Computed values

Formula  Space group  System  Method  Remark  Result  measured
NbZr3O8  R-3m  at 7.5 GPa  DFT-PBE  doubtful  near-Fermi-level density of states (DOS, window half-width ≈ 0.4 eV) 0.315 states/eV per atom  -
orthorhombic PdPtSi2  Pmn2_1, orthorhombic  -  MACE-MPA-0 (machine-learned potential)  -  average volume per atom 15.0 Å³ per atom  -
rhombohedral AlInN2  R-3m, rhombohedral  -  SCAN  -  average volume per atom 10.4 Å³ per atom  -
rhombohedral Ga2InO6Sc  R3, rhombohedral  ε_biax = +2% in the (0001) plane  MACE-MPA-0+D3(BJ) (machine-learned potential)  -  average volume per atom 11.2 Å³ per atom  -
rock-salt HfN  Fm-3m  -  DFT (r2SCAN)  -  near-Fermi-level density of states (DOS, window half-width ≈ 0.2 eV) 0.295 states/eV per atom; avg. Fermi velocity v_F 11.21 10⁵ m/s; modulus of rigidity (Hill average) 168.2 GPa; VRH-averaged elastic modulus E 423.4 GPa; elastic constant C11 629.4 GPa; elastic constant C12 123.5 GPa  shear modulus = 174 GPa (rock salt), Young's modulus = 464 GPa (NaCl type), C11 = 679 GPa (295 K, neutron scattering), C12 = 119 GPa (295 K, neutron scattering)
diopside (calcium magnesium metasilicate)  -  ε_[010] = +1.5%, uniaxial  DFT-PBE  -  energy relative to the unstrained structure 1.013 meV per atom; uniaxial tensile stress (negative in compression) 1.932 GPa  -
NiCu2  I4/mmm  -  DFT (LDA)  -  average volume per atom 10.5 Å³ per atom  -
Sc4InN5  C2/m  +1% uniaxial strain along [100]  DFT-PBEsol  -  energy relative to the unstrained structure 1.233 meV per atom; uniaxial tensile stress (negative in compression) 3.610 GPa  -
tetragonal Fe2Pb2Sm  I4/mmm, tetragonal  -  DFT-PBE  -  computed E_gap 0.00 eV  -
rhombohedral N7Nb6Ti  R-3m, rhombohedral  -  PET-OMat-S (machine-learned potential)  -  lowest optical phonon frequency at Γ (imaginary shown as negative) 68.69 cm⁻¹  -
monoclinic Cl2Se3  P2_1/c, monoclinic  +2.4% [100] uniaxial strain, lateral dimensions fixed  PET-MAD-S 1.6+D3(BJ) (machine-learned potential)  -  energy relative to the unstrained structure 1.082 meV per atom; uniaxial tensile stress (negative in compression) 0.516 GPa  -
TaNbO5  Pmn21  +3% biaxial strain in the (001) plane  DFT (LDA)  -  a 3.926 Å; cell parameter along the b axis 3.984 Å; c-axis lattice parameter 12.59 Å; density ρ 5.970 g/cc; ⟨d_NN⟩ 1.878 Å; shortest Nb–neighbor distance in the first coordination shell 1.784 Å  -
rhombohedral AlAuBr4  R-3m, rhombohedral  -  rVV10  -  E_form -0.60 eV atom⁻¹  -
cubic Al4CdO8Zn  F-43m, cubic  -  MACE-MPA-0+D3(BJ) (machine-learned potential)  -  bulk modulus K 188 GPa  -
FeSi-type RuSi  P213  -  TPSS  -  computed E_gap 0.26 eV  band gap = 0.26 eV (electrical transport)
alpha-CaAlF5  C2/c  -  SevenNet-0 (machine-learned potential)  -  average volume per atom 13.6 Å³ per atom  volume = 13.09 Å³/atom (diffraction)
tetragonal O6Sr2TiZr  I4/m, tetragonal  -  DFT-PBEsol  doubtful  m_e* 0.75 mₑ  -
tetragonal Ag2AlCu  I-4m2, tetragonal  -  DFT-PBE  -  near-Fermi-level density of states (DOS, window half-width ≈ 0.2 eV) 0.312 states/eV per atom; avg. Fermi velocity v_F 10.06 10⁵ m/s  -
trigonal GaInTe2  P3m1, trigonal  -  DFT (LDA)  doubtful: it includes the strain energy of another functional's geometry  E_form -0.28 eV atom⁻¹  -
rock-salt lead(II) sulfide  -  -  DFT (r2SCAN)  -  average volume per atom 26.7 Å³ per atom  volume = 26.06 Å³/atom (250 K, diffraction)
hexagonal GePd6Si2  P-6, hexagonal  -  revPBE  -  near-Fermi-level density of states (DOS, window half-width ≈ 0.2 eV) 0.214 states/eV per atom  -
monoclinic CoMo2Ru3  Cm, monoclinic  ε_[010] = +1.6%, uniaxial  SevenNet-l3i5 (machine-learned potential)  -  energy relative to the unstrained structure 1.723 meV per atom; uniaxial tensile stress (negative in compression) 2.303 GPa  -
orthorhombic Ba2In2O5 (barium indate)  Ima2, orthorhombic  -  MACE-MPA-0+D3(BJ) (machine-learned potential)  -  average volume per atom 17.4 Å³ per atom  volume = 16.97 Å³/atom (diffraction)
orthorhombic KVO3 (potassium metavanadate)  Pbcm, orthorhombic  -  PBE+U  -  E_form -2.42 eV atom⁻¹  formation enthalpy = -1170 kJ/mol (orthorhombic)
In5PAs4  Cm  -4.5% biaxial strain in the (001) plane  DFT-PBEsol  -  energy relative to the unstrained structure 34.42 meV per atom; ⟨σ_∥⟩ (tension positive) -4.548 GPa  -
Mg2CaHgO4  R3m  at 20 GPa  r2SCAN+D3(BJ)  doubtful  harmonic average of the effective mass of holes over crystal directions 1.935 mₑ  -
GaInBN3  P3m1  -  DFT-PBEsol  -  harmonic average of the effective mass of holes over crystal directions 0.387 mₑ  -
orthorhombic perovskite scandium aluminate  -  ε_[001] = -3%, uniaxial  MACE-MPA-0 (machine-learned potential)  -  energy relative to the unstrained structure 7.848 meV per atom; uniaxial tensile stress (negative in compression) -8.609 GPa  -
monoclinic FeNiO2  C2/m, monoclinic  ε_biax = +1% in the (100) plane  DFT-PBE  -  magnetic moment per atom 0.00 μB/atom  -
tetragonal O2SnZn  P4mm, tetragonal  -  DFT (LDA)  -  harmonic average of the effective mass of holes over crystal directions 0.993 mₑ  -
LaYGa2O6  P4/mmm  at 4 GPa  DFT (r2SCAN)  -  computed E_gap 3.59 eV  -
tetragonal AlBa2O6Sb  P4/mmm, tetragonal  -  MACE-MPA-0 (machine-learned potential)  -  elastic constant C44 110.1 GPa; Poisson's ratio (Voigt–Reuss–Hill average) 0.227; polycrystalline P-wave velocity 6.240 km/s; isotropic aggregate V_S 3.707 km/s; Debye temperature from elastic constants 514.9 K  -